Calculated properties

## (10-10) trigonal Au3CuSn4 surface [P-3m1, No. 164], 3.7 Å thin film
DFT (PBEsol) results
calculated band gap: 0.0 eV

## ZnO, (110) thin film, thickness of about 10 Å, with substitution of the outermost Zn by Cd
HSE06@PBE results
calculated band gap: 1.8 eV

## GeSi3 [P2/m], (100) surface, 6.4 Å film, hydrogen-capped
GLLB-SC results
calculated band gap: 2.1 eV

## InGaZnO4 [R3m]
DFT (PBEsol) results
calculated band gap: 1.3 eV
experiment: InGaZnO4 (R-3m): band gap = 3.27 eV (powder, optical gap)

## (11-20) rhombohedral CaHfO2F2 surface [R3m, No. 160], 5.5 Å thin film
HSE06@PBE results
calculated band gap: 6.1 eV

## cubic CaMgCr4O8 [F-43m, No. 216]
DFT (r2SCAN) results
remark: not the ground state
calculated band gap: 2.1 eV

## orthorhombic SnGePCl [Pmn21, No. 31], ultrathin sheet, 1 monolayer
r2SCAN+rVV10 results
calculated band gap: 1.3 eV

## (110) zinc-blende GaN surface, 4.8 Å thin film
DFT (PBEsol) results
calculated band gap: 1.3 eV
experiment: bulk GaN (zincblende, F-43m): band gap = 3.3 eV (extrapolated to 0 K)

## orthorhombic ScS [Immm, No. 71]
DFT (LDA) results
calculated band gap: 0.0 eV
experiment: ScS (Fm-3m): band gap = 0 eV (a metal, no gap)

## Hf4ZrS10 [C2/m], sheet, 1 layer
PBE+D3(BJ) results
calculated band gap: 1.1 eV

## BiSbS3 [Cm]
HSE06@PBE results
calculated band gap: 1.5 eV

## (11-20) rhombohedral Sn2SeTe surface [R-3m, No. 166], 8.7 Å thin film
HSE06@PBE results
calculated band gap: 0.9 eV

## (100) orthorhombic GeSiO4 surface [Pmn21, No. 31], 5.6 Å thin film
HSE06@PBE results
calculated band gap: 4.7 eV

## (100) orthorhombic CdHgS2 surface [Pmn21, No. 31], 8.5 Å thin film
DFT (PBE) results
calculated band gap: 1.3 eV

## monoclinic SiGeAs2O [P21, No. 4]
mBJ results
calculated band gap: 1.2 eV

## CsLuS2 [P63/mmc], (11-20) surface, 7.9 Å film
PBEsol+D3 results
calculated band gap: 2.4 eV

## rhombohedral LiMgH3 [R3c, No. 161]
DFT (PBEsol) results
calculated band gap: 3.9 eV

## monoclinic Ca4F6BrCl [Pm, No. 6]
DFT (PBEsol) results
calculated band gap: 5.0 eV

## orthorhombic CdZnGeO4 [Imma, No. 74]
hybrid DFT (HSE06) results
calculated band gap: 2.5 eV

## MgInGaSnN4 [Pm]
rSCAN results
calculated band gap: 0.9 eV

## zinc-blende CuCl [F-43m], (110) surface, 7.5 Å film
DFT (r2SCAN) results
calculated band gap: 2.0 eV
experiment: bulk CuCl (F-43m): band gap = 3.31 eV

## orthorhombic Au4In4SnSb3 [Amm2, No. 38]
optB88-vdW results
calculated band gap: 0.0 eV

## (11-20) alpha-LiAlO2 surface, 5.6 Å thin film
PBE0@PBE results
calculated band gap: 5.9 eV

## Li2NbBiO6 [R-3], (11-20) surface, 5.2 Å film
HSE06@PBE results
calculated band gap: 2.7 eV

## monoclinic YAl3N4 [C2/m, No. 12]
DFT (PBE) results
calculated band gap: 1.9 eV

## orthorhombic tridymite (SiO2) [C2221, No. 20]
DFT (PBE) results
calculated band gap: 5.5 eV
experiment: SiO2 (phase not stated): band gap = 9.0 eV (indirect)

## (010) monoclinic Sc2InGaN4 surface [P21/m, No. 11], 4.7 Å thin film
DFT (r2SCAN) results
calculated band gap: 0.3 eV

## monoclinic WMoS3Se [Cm, No. 8], ultrathin sheet, 1 monolayer
rev-vdW-DF2 results
calculated band gap: 1.7 eV

## monoclinic InGa3Se4 [P21/m, No. 11], ultrathin sheet, 2 layers thick
r2SCAN+D4 results
calculated band gap: 1.8 eV

## (010) orthorhombic TaNbAsP surface [Imm2, No. 44], 3.4 Å thin film
DFT (PBE) results
remark: doubtful: the gap is so narrow that the bands may be crossed or inverted
calculated band gap: 0.1 eV

## (001) cubic MnS2 surface [Pa-3, No. 205], 5.5 Å thin film
DFT (LDA) results
calculated band gap: 0.0 eV

## (11-20) trigonal In2AlAs2Sb surface [P3m1, No. 156], 4.3 Å thin film
DFT (PBEsol) results
calculated band gap: 1.5 eV